Simulation summary

1. orthorhombic SrH4O3 (No. 26), Ba replacing Sr, substituted fraction x = 1/4: PBE+D3(BJ) lattice constant a 3.743 Å, lattice constant b 6.180 Å, lattice constant c 6.693 Å, mean distance from the doped site to its 20 nearest neighbours 3.022 Å, change in volume per atom 3.684 %
2. tetragonal Mg2SSe (No. 115), Te replacing Se, substituted fraction x = 1/8: r²SCAN lattice constant a 4.123 Å, lattice constant c 5.815 Å, mean distance from the doped site to its 4 nearest neighbours 2.724 Å, change in volume per atom 1.628 %
3. monoclinic Pd2SiGe (001) (No. 4), film thickness 16.1 Å: r²SCAN work function 4.7 eV
4. rhombohedral MnZn4Se5 (No. 160): AM05 largest spin moment on one atom 4.634 μB
5. hexagonal In2GaAlO6 (No. 187), neutral O vacancy (next to 1 Ga and 3 In), 30-atom supercell: GGA-PBEsol computed widest gap near the Fermi level 0.616 eV, computed gap between filled and empty levels 0.439 eV
6. In2PAs (Cm): PET-OMat-S (machine-learned potential) volume 28 Å³ per atom
7. monoclinic ZrTiSi4 (010) (No. 11), film thickness 5.4 Å: GGA-PBE surface energy 1.6 J/m²
8. trigonal Ge5Si7 (No. 156), neutral Si vacancy (site 4 of 7), 48-atom supercell: GGA-PBE (remark: doubtful) net spin moment of the cell 0.222 μB, largest spin moment on one atom 0.014 μB
9. GeSi3O8 (C2), Sb substituting for Si (site 1 of 2), 1 in 12: r²SCAN+D3(BJ) net spin moment of the cell 1 μB, largest spin moment on one atom 0.203 μB
10. MoPt2, (001) film, about 12 Å thick: GGA-PBEsol lattice constant a 2.743 Å, lattice constant b 3.934 Å, mean distance to the nearest neighbour 2.695 Å, height between the outermost atoms 10.84 Å
11. epsilon-FeSi (P213), (001) surface, 4.4 Å film: GGA-PBE (remark: doubtful) surface energy 2.0 J/m²
12. monoclinic CuZr2 (No. 12): GGA-PBEsol energy of formation -0.1 eV per atom [experimental value: CuZr2 (I4/mmm): formation enthalpy -32.85 kJ/mol (high-temperature calorimetry)]
13. triclinic CsKTl2O2 (No. 2): GGA-PBEsol longitudinal speed of sound in a polycrystal 2.266 km/s, transverse speed of sound in a polycrystal 1.273 km/s, elastic Debye temperature 142.9 K
14. rhombohedral InGaAsSb (No. 160), neutral Sb interstitial, 52-atom supercell: r²SCAN density of states within about 0.4 eV of the Fermi level 0.117 states/eV per atom
15. rhombohedral Li2Si (No. 166), Zn replacing Li (11-fold site), substituted fraction x = 1/16: GGA-PBEsol lattice constant a 4.326 Å, lattice constant c 18.08 Å, mean distance from the doped site to its 11 nearest neighbours 2.828 Å, change in volume per atom -2.217 %
16. rocksalt barium sulfide (110) (No. 225), film thickness 15.7 Å: GGA-PBEsol surface energy 0.7 J/m²